1. silver gallium ditelluride in R-3m, rhombohedral: PBEsol phonon-limited in-plane resistivity ρ_ab at 300 K 31.57 μΩ·cm, c-axis electron-phonon resistivity at 300 K 32.55 μΩ·cm, electron-phonon coupling constant λ 0.889, mean free path of electrons at 300 K 3.719 nm
2. Au2SnSr in R-3m, rhombohedral: r2SCAN phonon-limited in-plane resistivity ρ_ab at 300 K 17.13 μΩ·cm, c-axis electron-phonon resistivity at 300 K 194.6 μΩ·cm, electron-phonon coupling constant λ 0.772, mean free path of electrons at 300 K 6.559 nm
3. AgMg6Sn in P4/mmm, tetragonal: r2SCAN phonon-limited in-plane resistivity ρ_ab at 300 K 8.941 μΩ·cm, c-axis electron-phonon resistivity at 300 K 8.085 μΩ·cm, electron-phonon coupling constant λ 0.336, mean free path of electrons at 300 K 14.29 nm
4. Al3GaGe2Sc3 in P-62m, hexagonal: r2SCAN phonon-limited in-plane resistivity ρ_ab at 300 K 45.37 μΩ·cm, c-axis electron-phonon resistivity at 300 K 59.71 μΩ·cm, electron-phonon coupling constant λ 0.378, mean free path of electrons at 300 K 4.989 nm
5. iridium(IV) oxide in P4_2/mnm, tetragonal: r2SCAN phonon-limited in-plane resistivity ρ_ab at 300 K 7.358 μΩ·cm, c-axis electron-phonon resistivity at 300 K 12.21 μΩ·cm, electron-phonon coupling constant λ 0.166, mean free path of electrons at 300 K 15.54 nm; vs measured: resistivity 28 μΩ cm (rutile, single crystal, in the basal plane, 300 K, resistivity), resistivity 49 μΩ cm (rutile, single crystal, along c, 300 K, resistivity)
6. MoTa3 in P4/nmm, tetragonal: PBEsol phonon-limited in-plane resistivity ρ_ab at 300 K 11.30 μΩ·cm, c-axis electron-phonon resistivity at 300 K 18.05 μΩ·cm, electron-phonon coupling constant λ 0.708, mean free path of electrons at 300 K 5.385 nm
7. C3Nb2W2 in R3m, rhombohedral: r2SCAN phonon-limited in-plane resistivity ρ_ab at 300 K 42.89 μΩ·cm, c-axis electron-phonon resistivity at 300 K 87.80 μΩ·cm, electron-phonon coupling constant λ 0.668, mean free path of electrons at 300 K 3.179 nm
8. La2O2Zn in I4/mmm, tetragonal: PBEsol (remark: doubtful) phonon-limited in-plane resistivity ρ_ab at 300 K 64.30 μΩ·cm, mean free path of electrons at 300 K 3.334 nm
9. Hf3ZrGa2C2 in P3m1: r2SCAN phonon-limited in-plane resistivity ρ_ab at 300 K 15.29 μΩ·cm, c-axis electron-phonon resistivity at 300 K 91.62 μΩ·cm, electron-phonon coupling constant λ 0.301, mean free path of electrons at 300 K 9.134 nm
10. Ru3Ni3Ge2Si in P-62m: r2SCAN (remark: doubtful) phonon-limited in-plane resistivity ρ_ab at 300 K 92.94 μΩ·cm, c-axis electron-phonon resistivity at 300 K 77.69 μΩ·cm, electron-phonon coupling constant λ 0.274, mean free path of electrons at 300 K 3.264 nm
11. SrAgLiSi2 in I-4m2: r2SCAN phonon-limited in-plane resistivity ρ_ab at 300 K 18.95 μΩ·cm, c-axis electron-phonon resistivity at 300 K 13.03 μΩ·cm, electron-phonon coupling constant λ 0.324, mean free path of electrons at 300 K 10.23 nm
12. CGaV2 in R-3m, rhombohedral: r2SCAN phonon-limited in-plane resistivity ρ_ab at 300 K 24.60 μΩ·cm, c-axis electron-phonon resistivity at 300 K 24.58 μΩ·cm, electron-phonon coupling constant λ 0.399, mean free path of electrons at 300 K 5.315 nm
13. TiZn2Ge in P4/mmm: r2SCAN phonon-limited in-plane resistivity ρ_ab at 300 K 9.010 μΩ·cm, c-axis electron-phonon resistivity at 300 K 12.15 μΩ·cm, electron-phonon coupling constant λ 0.212, mean free path of electrons at 300 K 14.77 nm
14. Zr2Al in I4/mcm: PBEsol phonon-limited in-plane resistivity ρ_ab at 300 K 58.75 μΩ·cm, c-axis electron-phonon resistivity at 300 K 36.71 μΩ·cm, electron-phonon coupling constant λ 0.613, mean free path of electrons at 300 K 2.707 nm; vs measured: Zr2Al (phase not stated): resistivity 80 μΩ cm (293 K)
15. Mo2V3 in R-3m, rhombohedral: r2SCAN phonon-limited in-plane resistivity ρ_ab at 300 K 14.13 μΩ·cm, c-axis electron-phonon resistivity at 300 K 13.11 μΩ·cm, electron-phonon coupling constant λ 0.405, mean free path of electrons at 300 K 6.497 nm
16. AuCuV2 in P4/mmm, tetragonal: r2SCAN phonon-limited in-plane resistivity ρ_ab at 300 K 22.37 μΩ·cm, c-axis electron-phonon resistivity at 300 K 31.95 μΩ·cm, electron-phonon coupling constant λ 0.501, mean free path of electrons at 300 K 3.811 nm
17. Al2C2HfV3 in P3m1, trigonal: r2SCAN phonon-limited in-plane resistivity ρ_ab at 300 K 24.94 μΩ·cm, c-axis electron-phonon resistivity at 300 K 64.24 μΩ·cm, electron-phonon coupling constant λ 0.317, mean free path of electrons at 300 K 5.620 nm
18. GaIrZn in P-62m, hexagonal: r2SCAN phonon-limited in-plane resistivity ρ_ab at 300 K 19.73 μΩ·cm, c-axis electron-phonon resistivity at 300 K 42.34 μΩ·cm, electron-phonon coupling constant λ 0.562, mean free path of electrons at 300 K 5.800 nm
19. CO2Zr6 in P-31m, trigonal: r2SCAN (remark: doubtful) phonon-limited in-plane resistivity ρ_ab at 300 K 145.6 μΩ·cm, c-axis electron-phonon resistivity at 300 K 132.1 μΩ·cm, electron-phonon coupling constant λ 0.992, mean free path of electrons at 300 K 1.390 nm
20. IrRhW2 in P4/mmm, tetragonal: r2SCAN phonon-limited in-plane resistivity ρ_ab at 300 K 7.560 μΩ·cm, c-axis electron-phonon resistivity at 300 K 9.653 μΩ·cm, electron-phonon coupling constant λ 0.352, mean free path of electrons at 300 K 12.65 nm
21. BIr2LaZn2 in P4/mmm, tetragonal: r2SCAN phonon-limited in-plane resistivity ρ_ab at 300 K 26.48 μΩ·cm, c-axis electron-phonon resistivity at 300 K 20.28 μΩ·cm, electron-phonon coupling constant λ 0.152, mean free path of electrons at 300 K 15.14 nm
22. Rh5Ta in P-62m, hexagonal: r2SCAN phonon-limited in-plane resistivity ρ_ab at 300 K 34.83 μΩ·cm, c-axis electron-phonon resistivity at 300 K 27.31 μΩ·cm, electron-phonon coupling constant λ 0.614, mean free path of electrons at 300 K 3.243 nm
23. CuTiZr4 in P4/mmm, tetragonal: PBEsol (remark: doubtful) phonon-limited in-plane resistivity ρ_ab at 300 K 106.0 μΩ·cm, c-axis electron-phonon resistivity at 300 K 163.7 μΩ·cm, electron-phonon coupling constant λ 1.906, mean free path of electrons at 300 K 1.135 nm
24. InPd5 in P-6m2, hexagonal, on the lattice of Ag5In: PBEsol phonon-limited in-plane resistivity ρ_ab at 300 K 36.93 μΩ·cm, c-axis electron-phonon resistivity at 300 K 62.51 μΩ·cm, electron-phonon coupling constant λ 0.601, mean free path of electrons at 300 K 3.727 nm
25. AlC2Ti2V in P3m1, trigonal: PBEsol (remark: doubtful) phonon-limited in-plane resistivity ρ_ab at 300 K 28.16 μΩ·cm, c-axis electron-phonon resistivity at 300 K 121.1 μΩ·cm, electron-phonon coupling constant λ 0.180, mean free path of electrons at 300 K 9.367 nm
26. AlCTaTi in P6_3mc, hexagonal: PBEsol phonon-limited in-plane resistivity ρ_ab at 300 K 14.13 μΩ·cm, c-axis electron-phonon resistivity at 300 K 15.63 μΩ·cm, electron-phonon coupling constant λ 0.187, mean free path of electrons at 300 K 13.52 nm
27. CuHfRh2 in P4/mmm, tetragonal: r2SCAN phonon-limited in-plane resistivity ρ_ab at 300 K 19.27 μΩ·cm, c-axis electron-phonon resistivity at 300 K 28.34 μΩ·cm, electron-phonon coupling constant λ 0.331, mean free path of electrons at 300 K 6.977 nm
28. HfZn2Zr3 in P4mm, tetragonal, on the lattice of HfZr3Au2: r2SCAN phonon-limited in-plane resistivity ρ_ab at 300 K 45.03 μΩ·cm, c-axis electron-phonon resistivity at 300 K 78.23 μΩ·cm, electron-phonon coupling constant λ 0.590, mean free path of electrons at 300 K 2.935 nm
29. Al6CuIr2 in P-3m1, trigonal: r2SCAN phonon-limited in-plane resistivity ρ_ab at 300 K 13.14 μΩ·cm, c-axis electron-phonon resistivity at 300 K 17.36 μΩ·cm, electron-phonon coupling constant λ 0.532, mean free path of electrons at 300 K 8.356 nm
30. CoGe3La in I4mm, tetragonal: PBEsol phonon-limited in-plane resistivity ρ_ab at 300 K 25.63 μΩ·cm, c-axis electron-phonon resistivity at 300 K 24.20 μΩ·cm, electron-phonon coupling constant λ 0.261, mean free path of electrons at 300 K 8.558 nm
31. RhRu3 in P6_3/mmc, hexagonal: PBEsol phonon-limited in-plane resistivity ρ_ab at 300 K 9.104 μΩ·cm, c-axis electron-phonon resistivity at 300 K 7.273 μΩ·cm, electron-phonon coupling constant λ 0.432, mean free path of electrons at 300 K 7.177 nm
32. Ta4Al in I4/m: r2SCAN phonon-limited in-plane resistivity ρ_ab at 300 K 55.14 μΩ·cm, c-axis electron-phonon resistivity at 300 K 36.73 μΩ·cm, electron-phonon coupling constant λ 0.494, mean free path of electrons at 300 K 3.847 nm